Simulation summary

Calculations on Sr2MgUO6 (P21/c) with DFT (r2SCAN) yield a ρ_calc of 6.42 g cm⁻³, an energy above the lowest-energy combination of other phases of 9 meV atom⁻¹ and a cohesive energy of 6.09 eV/atom.
Calculations on silver palladium oxide (Ag2PdO2) (Immm, #71) with DFT (r2SCAN) yield a ρ_calc of 8.63 g cm⁻³, an energy above the lowest-energy combination of other phases of 33 meV atom⁻¹ and a cohesive energy of 3.42 eV/atom.
With DFT (PBE), we obtain for calcium yttrium selenide (CaY2Se4) (Fd-3m, #227) a cell volume per atom of 31.0 Å3/atom.
Calculations on cesium titanium tungsten oxide (Cs2TiW3O12) (R-3m, #166) (temperature: 1200) with PET-MAD, by heating in classical dynamics yield a temperature of the first symmetry change of the time-averaged structure in molecular dynamics with a universal interatomic potential of 600 K.
With DFT (r2SCAN), we obtain for manganese aluminum oxide (Mn3Al2O8) (P-1, #2) a ρ_calc of 4.65 g cm⁻³ and a cohesive energy of 5.53 eV/atom.
With r²SCAN+U, we obtain for K2Mn2(SO4)3 (P212121) a bulk modulus of 46 GPa.
With r²SCAN+U, we obtain for dichromium pentafluoride (Cr2F5) (C2/m, #12) a cell volume per atom of 17.5 Å3/atom. When Cr2F5 (C2/c) is measured, the volume is 12.85 Å³/atom (diffraction).
With DFT (r2SCAN), we obtain for As1 Cu1 K1 O4 (I-4, #82) a formation energy per atom of -1.41 eV/atom.
Calculations on Cu3 O8 Pd2 Pt1 Tl2 (Pmm2, #25) with r²SCAN+rVV10 yield a formation energy per atom of -0.64 eV/atom.
With r²SCAN+rVV10, we obtain for rubidium lutetium silver telluride (RbLuAgTe4) (P4/nmm, #129) a min. plasma freq. over all directions of 0.16 eV, a maximum plasma frequency over all directions of 5.71 eV, a root-mean-square Fermi speed ⟨v_F²⟩^(1/2) of 10.17 10⁵ m/s, a bulk resistivity times mean free path, ρ0λ of 27.0 10⁻¹⁶ Ω m², a product of bulk resistivity and mean free path along the most favourable axis of 18.0 10⁻¹⁶ Ω m² and a spin polarization of the current (negative for minority spin) of 0.0 %.
With PBE+U, we obtain for Br3 Fe2 I1 (P1, #1) a computed minimum direct energy gap of 2.24 eV.
With hybrid DFT (HSE06), we obtain for intermetallic KPt4Ga2 (I4/mcm, #140) a computed energy band gap of 0.00 eV.
With DFT (r2SCAN), we obtain for BaBiO(BO3) (C2/m) a cell volume per atom of 14.8 Å3/atom.
With r²SCAN+U, we obtain for BeFeAlO4 (Imma) a ρ_calc of 4.21 g cm⁻³ and an energy above the lowest-energy combination of other phases of 138 meV atom⁻¹.
Calculations on NaGa2AlF6 (Fm-3m) with hybrid DFT (HSE06) yield a computed energy band gap of 5.14 eV.
With DFT (r2SCAN), we obtain for intermetallic PmPt6Bi (Fm-3m, #225) (remark: 4f moments left out) a magnetic moment per atom of 0.00 μB per atom.